Calculated properties

1. Ga4Ru3 (C2/m, monoclinic), -0.5% biaxial strain in the (100) plane: GGA-PBEsol average volume per atom 16 Å3/atom
2. cristobalite-type BPO4 (I-4, tetragonal), -1% uniaxial strain along [110]: r²SCAN average volume per atom 10 Å3/atom [experiment: unstrained BPO4 (I-4): volume = 10.38 Å³/atom (diffraction)]
3. Ru5Nb2Ta2Ti (P4/mmm, tetragonal), at 2.5 GPa: LDA N(E) within ~0.2 eV of EF 0.898 states/eV per atom
4. ZrHf2CN2 (C2/m, monoclinic), C2/m order: GGA-PBE average volume per atom 12 Å3/atom
5. VAg2F6 (P-3m1, trigonal): r²SCAN largest local magnetic moment (spin contribution) 0.974 μ_B
6. PdCu5Sn2 (Pm): r²SCAN average volume per atom 14 Å3/atom
7. Mg3CdSeTe3 (Pmm2, orthorhombic): MACE-MPA-0 (machine-learned potential) B0 36 GPa
8. AgK5Se3 (P-62m, hexagonal): HSE calculated Eg 1.9 eV